Calculated properties

Ga₃Mo₃Si₂As in C2 by r²SCAN+rVV10 -> volume per atom 14.4 Å³ per atom
Sn₆In₄Zn₂Ba₇Br₂ in R3̄m by r²SCAN+rVV10 -> net spin moment 0.00 μB/atom
AlLiCs₂AsP in Cmce by r²SCAN+rVV10 -> shear modulus G 20 GPa, modulus of elasticity in tension 47 GPa
TiIn₄O₈ in R3, (0001) surface plane by DFT (r2SCAN) -> surface energy γ 0.98 J/m²
W₆BaAsTe₇ in R3 by a learned potential, on a structure that the potential relaxed and DFT didn't -> V_MLIP (MLIP-relaxed geometry, not DFT-relaxed) 25.19 Å³ per atom, energy of formation ΔE_f from a machine-learned interatomic potential at the geometry optimized with that potential rather than DFT -0.236 eV atom⁻¹, MLIP energy above competing phases (MLIP-relaxed structure, no DFT relaxation) 145 meV atom⁻¹
AlBe₃N₃ in R3m by DFT (r2SCAN) -> calculated E_g 4.33 eV
Au₂La₈CsGe₂As₅Te₂ in R3̄m by r²SCAN+rVV10 -> shear modulus G 35 GPa, modulus of elasticity in tension 88 GPa
K₂BiBO₆C in R3̄m by r²SCAN+rVV10 -> volume per atom 14.2 Å³ per atom
zinc metaborate (ZnB₂O₄) in I4̄2d by DFT (r2SCAN) -> shear modulus G 95 GPa, modulus of elasticity in tension 242 GPa
Ta2Se in P4/ncc by r²SCAN+D4 -> density ρ 12.31 g/cm³, E_compound − E_competing phases 11 meV atom⁻¹, N(E_F) 0.74 per eV per atom
half-Heusler SnPdHf by r²SCAN+rVV10 -> volume per atom 20.9 Å³ per atom; vs experiment: volume = 20.83 Å³/atom (diffraction)
BeZnS₂ in I4̄2d by DFT (r2SCAN) -> energy separation to the next conduction band at the CBM 0.59 eV, smallest energy separation to the next band among states near the valence band maximum 0.00 eV, m_h* along the lightest direction 0.79 m0, largest principal effective mass of holes 0.79 m0, splitting between the spin-up and spin-down valence band maxima 0.00 eV, energy separation between the highest and second-highest valence bands at the VBM k-point 0.04 eV
orthorhombic barium metasilicate, (001) surface plane by G0W0 from r²SCAN, with the vacuum from r²SCAN -> G0W0 ionization potential of the most stable surface 7.30 eV, G0W0 electron affinity of the most stable surface -0.29 eV
lanthanum niobate (LaNbO₄) in Cmc2₁ by DFT (r2SCAN) -> calculated E_g 3.43 eV; vs experiment: LaNbO4 (monoclinic fergusonite, C2/c): band gap = 4.35 eV (powder, UV-vis diffuse reflectance)
Al₇Sc₂NaC₇ in P6̄m2, interstitial He (Heᵢ) by DFT (r2SCAN) -> E_b of one added He atom -0.91 eV, volume occupied by a single inserted He atom 4.0 Å^3, change in the cell's net magnetic moment due to a single helium interstitial 0.00 μB
SrCaW2O8 in P-1 by hybrid DFT (HSE06) -> volume per atom 17.6 Å³ per atom
Au₂Ta₃C₂ in P3̄m1 by DFT (r2SCAN) -> E_f -0.48 eV atom⁻¹
In₂Pb₂SrO₈ in P2₁/m by DFT (r2SCAN) -> E_f -1.61 eV atom⁻¹
Sr₇Ag₂₄LiF₄₈ in Cmm2 by hybrid DFT (HSE06) (remark: the magnetic order is undecided) -> maximum local magnetic moment 0.57 μB, saturation magnetic polarisation J_s 0.01 T
Sr2LuGaSe5 in Cmc21 by DFT (r2SCAN) -> calculated smallest direct gap 1.64 eV, calculated band-gap energy (incl. SOC) 1.53 eV
HgPt₈ in P3̄m1, (0001) surface plane by DFT (r2SCAN) -> WF 5.27 eV
NiMgP₂S₆ in P2₁ by hybrid DFT (HSE06) -> calculated smallest direct gap 2.88 eV
Pd36B7 in C2 by DFT (r2SCAN) (remark: the magnetic order is undecided) -> net spin moment 0.04 μB/atom
WKO₃ in Pm3̄m, neutral O vacancy (V_O) by DFT (r2SCAN) -> total magnetic moment difference (cell with one vacancy minus perfect cell) 0.00 μB